DFT results

When copper metagermanate in R3c is calculated with DFT (PBEsol), the V/N is 9.6 Å3/atom. Experiment gives CuGeO3 (Pmma) a volume of 11.98 Å³/atom (diffraction). We ran r2SCAN meta-GGA on MnZr3Sc3Sb2 in P-62m (at p = 2 GPa) and found that its net magnetization is 0.23 μ_B/atom. When PbGeSi in P-3m1 is calculated with rMS-RPBEl, the average DOS within approximately ±0.2 eV of the Fermi level is 0.433 states/eV per atom. We ran HSE06 hybrid DFT on Al6CoFeMn4 in Amm2 (remark: doubtful) and found that its V/N is 14.2 Å3/atom. When GaFe4Ti3 in P4/mmm ((001) in-plane biaxial strain of +3%) is calculated with TM, the V/N is 12.9 Å3/atom. We ran HSE06 hybrid DFT on Cu2NbMg in Fm-3m and found that its V/N is 14.9 Å3/atom. When AlCu3Ni3Ag in R3m is calculated with EAM (force field) (remark: without LO-TO splitting), the ω_max(Γ) is 283 cm⁻¹. We ran MVS on Ca3OTe2 in P-3m1 and found that its harmonic mean of the directional hole effective masses is 0.402 m_0. When Sn6Pb2Se7S in Cm is calculated with r2SCANh, the calculated band gap E_g is 1.13 eV. We ran MACE-MPA-0 (machine-learned potential) on GaCa2NaO4 in I-42m (remark: doubtful: it relaxed to a cell whose proportions differ from the given one's by over 8%) and found that its V/N is 15.9 Å3/atom. We ran DFT (PBEsol) on Rh2NbMg in Fm-3m (in the unit cell of MgNbFe2) and found that its average DOS within approximately ±0.2 eV of the Fermi level is 0.679 states/eV per atom, its mean Fermi speed is 3.320 10⁵ m/s, its C11 is 325.6 GPa, its C12 is 340.8 GPa and its C44 is 131.9 GPa. We ran WC on Mo2Cr4W in R-3m and found that its average DOS within approximately ±0.2 eV of the Fermi level is 0.688 states/eV per atom. We ran PET-OMat-S (machine-learned potential) on α-elemental tin and found that its Vickers hardness (empirical model) is 2.653 GPa, its polycrystalline P-wave velocity is 3.271 km s⁻¹, its aggregate shear-wave velocity V_S is 1.812 km s⁻¹ and its Debye temperature derived from elastic moduli is 180.6 K. Measurements on it find a Debye temperature of 210 K (gray). Measurements on Sn (I41/amd) find a Knoop hardness of 7.2 kgf/mm² (polycrystal, 50 g load) and a transverse speed of sound of 1.67 km/s (polycrystal, 295 K). Measurements on Sn (phase not stated) find a longitudinal speed of sound of 3.32 km/s (bulk (plate) velocity). We ran PET-OMat-S (machine-learned potential) on Sn2Pt2Y in I4/mmm and found that its softest optical mode frequency at q = 0 (negative if unstable) is -50.59 cm⁻¹. When W3MoCu2Al10 in P4/mmm (-1% biaxial strain in the (001) plane) is calculated with HSE06 hybrid DFT, the calculated band gap E_g is 0.00 eV. When ZrIn2Se3 in P21/m (+2.4% biaxial strain in (010), no Poisson relaxation) is calculated with r2SCAN+rVV10, the mean NN distance is 2.775 Å, the minimum first-shell coordination distance d_min of In is 2.950 Å and the longest In–X distance (X = first-shell neighbor) is 3.712 Å.